Calculated properties

beta-beryllia, +2.4% (100) biaxial strain, out-of-plane dimension fixed
functional: WC
computed band gap: 6.69 eV
experiment: unstrained BeO (wurtzite, P63mc): band gap = 10.6 eV

2H-tungsten diselenide in P6_3/mmc, hexagonal, +1% uniaxial strain parallel to [11-20]
functional: HSEsol
computed band gap: 1.42 eV
experiment: unstrained WSe2 (P63/mmc): band gap = 1.2 eV (indirect)